First-principles data

molybdenum phosphide (MoP) (Cmcm, no. 63), using the CrP cell parameters; HSE06 hybrid DFT; calculated band gap: 0.00 eV; vs experiment: unstrained MoP (P-6m2): band gap 0 eV (a metal, no gap)
magnesium mercury fluoride (MgHgF4) (P4/mmm, no. 123); HSE06 hybrid DFT; calculated smallest direct gap: 4.205 eV; median energy of the optical transitions: 14.24 eV
BeSe (P42/mnm), +2% uniaxial strain along [001], other dimensions held; PET-MAD-S 1.6 (machine-learned potential) (remark: without LO-TO splitting); highest zone-center phonon frequency: 551 cm-1; vs experiment: BeSe (F-43m): highest zone-centre phonon 501 cm⁻¹ (film, Raman scattering)
Zr4AgGa (I422), -2.4% uniaxial strain along [100], other dimensions held; DFT (PBEsol) (remark: without LO-TO splitting); highest zone-center phonon frequency: 274 cm-1
intermetallic LaCuAl2Ga (I4mm, no. 107), +3% biaxial strain parallel to (001), zero out-of-plane strain; HSE06 hybrid DFT; calculated band gap: 0.00 eV
Ca2RuZn6 (P-3m1); r2SCAN meta-GGA; density: 5.902 g/cm³; mean distance to the nearest neighbour: 2.664 Å; lattice constant a: 5.662 Å; lattice constant c: 5.812 Å; mean distance from the Ru site to its 6 nearest neighbours: 2.557 Å
mercury bismuth phosphide (HgBiP) (P3m1, no. 156); DFT (PBEsol); density: 9.837 g/cm³; mean distance to the nearest neighbour: 2.785 Å; lattice constant a: 3.964 Å; lattice constant c: 5.465 Å; mean distance from the Bi site to its 3 nearest neighbours: 2.759 Å
NaLuO2 (R3m), on the lattice of NaScO2; PBEsol+SOC; calculated smallest direct gap: 3.804 eV
titanium niobium silicide (TiNbSi) (P4/nmm, no. 129); HISS; volume: 16.2 Å³/atom
strontium calcium molybdenum oxide (SrCaMo2O8) (I-4, no. 82); PBEsol+U; hole mass (harmonic mean over directions): 2.313 m_e
ZnLaCoAl2 (P4/mmm); DFT (PBEsol); elastic constant C33: 228.6 GPa; elastic constant C44: 36.30 GPa; Poisson's ratio (Hill average): 0.242; longitudinal speed of sound in a polycrystal: 5.469 km/s; transverse speed of sound in a polycrystal: 3.192 km/s; elastic Debye temperature: 397.5 K
AlB2 (P6/mmm); r2SCAN meta-GGA; phonon-limited resistivity at 300 K: 3.9 μΩ cm
intermetallic VRu2Zn (P4/mmm, no. 123), ε_[110] = -0.5%, uniaxial; PET-MAD-S 1.6 (machine-learned potential); lowest optical phonon at the zone centre (negative if imaginary): 123.1 cm⁻¹
enargite Cu3AsS4; r2SCAN meta-GGA; volume: 18.1 Å³/atom; vs experiment: volume 18.46 Å³/atom (diffraction)
Sr2LuPO6 (Fm-3m, no. 225), initially C2/m; r2SCAN meta-GGA; lowest optical phonon at the zone centre (negative if imaginary): 81.31 cm⁻¹; mean electronic relative permittivity: 3.817; long-wavelength refractive index (mean over directions): 1.954; birefringence (extraordinary less ordinary index): 0.000
Sn3GeO8 (Cmmm, no. 65); HSE06 hybrid DFT; calculated smallest direct gap: 2.868 eV
calcium oxide (CaO2) (C2/c, no. 15), (001) biaxial strain, ε = -4.5%; DFT (PBEsol); volume: 11.5 Å³/atom
Mo3Rh (Pm-3n); AM05; volume: 14.9 Å³/atom
intermetallic Ta5Cr (C2/m, no. 12), ε_[001] = +1%, uniaxial; PET-OMat-S (machine-learned potential); energy relative to the unstrained cell: 0.624 meV/atom; uniaxial stress, positive in tension: 1.191 GPa
Na2AuCoO4 (Cm); DFT (PBEsol) (remark: doubtful: it relaxed to a cell whose proportions differ from the given one's by over 8%); transverse speed of sound in a polycrystal: 1.842 km/s; elastic Debye temperature: 255.1 K
HfTeH2 (R3m); RPA@r²SCAN; formation energy: -0.54 eV/atom
Mg2CoAg (P4/mmm); PBEsol+DMFT; calculated band gap: 0.00 eV
rubidium sodium calcium phosphide (RbNaCa2P2) (P4mm, no. 99); DFT (PBEsol); volume: 30.0 Å³/atom
lithium vanadium fluoride (LiVF6) (Fm-3m, no. 225); DFT-LDA; volume: 12.6 Å³/atom
In6As5N (P31m); r2SCAN meta-GGA; volume: 25.8 Å³/atom
cubic BN, ε_[001] = -2.4%, uniaxial; DFT (PBEsol); volume: 5.8 Å³/atom; vs experiment: unstrained BN (F-43m): volume 5.91 Å³/atom (diffraction)
CaClI (C2/m, no. 12); PBEsol+D3(BJ); calculated smallest direct gap: 4.095 eV
GePb9 (R3m, no. 160); PET-OMat-S (machine-learned potential); volume: 41.3 Å³/atom
Ni3InSn2 (P6/mmm), +3% biaxial strain in the (0001) plane; DFT (PBEsol); calculated band gap: 0.00 eV
CuAu-ordered GaAlN2 (P-4m2, no. 115); MN15; calculated smallest direct gap: 5.992 eV
cadmium zinc telluride (CdZn4Te5) (Imm2, no. 44); r2SCAN meta-GGA; volume: 29.8 Å³/atom
MnNi5 (P-6m2); OFR2 (remark: doubtful); formation energy: 0.05 eV/atom